DFT results

When CaNb2O6 (space group Pbcn) is calculated with r2SCAN0, the lattice parameter a is 14.937 Å, the lattice parameter b is 5.746 Å and the length of lattice vector c is 5.189 Å. Experimentally, it has a = 14.986, b = 5.748, c = 5.225 Å (powder, X-ray diffraction, on the paper's own axes).
When Cr2(SO4)3 (space group R-3) is calculated with revPBE, the lattice parameter a is 8.336 Å and the length of lattice vector c is 22.486 Å. In experiments on Cr2(SO4)3 (R-3), a = 8.124, c = 21.944 Å (diffraction).
We ran DFT-r2SCAN on RbPb2Br5 (space group I4/mcm) and found that its lattice parameter a is 8.480 Å and its length of lattice vector c is 14.847 Å. In the lab, RbPb2Br5 (I4/mcm) shows a = 8.445, c = 14.593 Å (tetragonal (NH4)Pb2Br5 type, 300 K, synchrotron X-ray powder diffraction).
We ran DFT-PBE on IrS2 (space group Pnma) and found that its lattice parameter a is 20.033 Å, its lattice parameter b is 3.609 Å and its length of lattice vector c is 5.681 Å. Experimentally, it has a = 19.791, b = 3.567, c = 5.624 Å (diffraction, on the paper's own axes).
We ran SCAN on half-Heusler HfPdSn and found that its lattice parameter a is 6.279 Å. In experiments on it, a = 6.299 Å (diffraction).
When foordite (SnNb2O6) is calculated with r2SCAN+D4, the lattice parameter a is 17.112 Å, the lattice parameter b is 4.880 Å, the length of lattice vector c is 5.567 Å and the angle β between lattice vectors a and c is 91.24 degrees. Measurements on SnNb2O6 (C2/c) find a = 17.12 Å (film, 20 nm, X-ray diffraction, on the paper's own axes).
When Nowotny–Juza LiCdP is calculated with PBE0, the lattice parameter a is 6.086 Å. Measurements on it find a = 6.096 Å (MgAgAs type).
We ran revPBE on Os2Si3 (space group Pbcn) and found that its lattice parameter a is 11.269 Å, its lattice parameter b is 9.048 Å and its length of lattice vector c is 5.638 Å. Experimentally, it has a = 11.094, b = 8.927, c = 5.551 Å (diffraction, on the paper's own axes).
When Cu3CdTi4O12 (space group Im-3) is calculated with HSE06+D3, the lattice parameter a is 7.318 Å. As measured, it has a = 7.39 Å (diffraction).
When Pd2TiIn (space group Fm-3m) is calculated with HSEsol, the lattice parameter a is 6.341 Å. In experiments on it, a = 6.365 Å.
When hexagonal perovskite Ba5Nb4O15 is calculated with revPBE+D3, the lattice parameter a is 5.811 Å and the length of lattice vector c is 11.811 Å. When Ba5Nb4O15 (P-3m1) is measured, a = 5.79, c = 11.794 Å (powder XRD).
When Ba2YbTaO6 (space group Fm-3m) is calculated with DFT-HSE06, the lattice parameter a is 8.396 Å. In experiments on Ba2YbTaO6 (Fm-3m), a = 8.39 Å (diffraction).
We ran DFT (LDA) on Ba3Ho2P4S16 (space group Pbcn) and found that its lattice parameter a is 18.610 Å, its lattice parameter b is 10.030 Å and its length of lattice vector c is 12.320 Å. Experimentally, it has a = 19.088, b = 10.248, c = 12.565 Å (293 K, diffraction, on the paper's own axes).
When cerussite (PbCO3) (space group Pnma) is calculated with DFT-PBE, the lattice parameter a is 6.311 Å, the lattice parameter b is 5.233 Å and the length of lattice vector c is 8.560 Å. Measurements on it find a = 5.19 Å (oP20, on the paper's own axes).
When BeBr2 (space group Ibam) is calculated with LAK, the lattice parameter a is 5.563 Å, the lattice parameter b is 10.411 Å and the length of lattice vector c is 5.584 Å. In the lab, it shows a = 5.569, b = 10.405, c = 5.543 Å (diffraction, on the paper's own axes).
When LiSn2As2 (space group R-3m) is calculated with vdW-DF-cx, the lattice parameter a is 3.992 Å and the length of lattice vector c is 25.097 Å.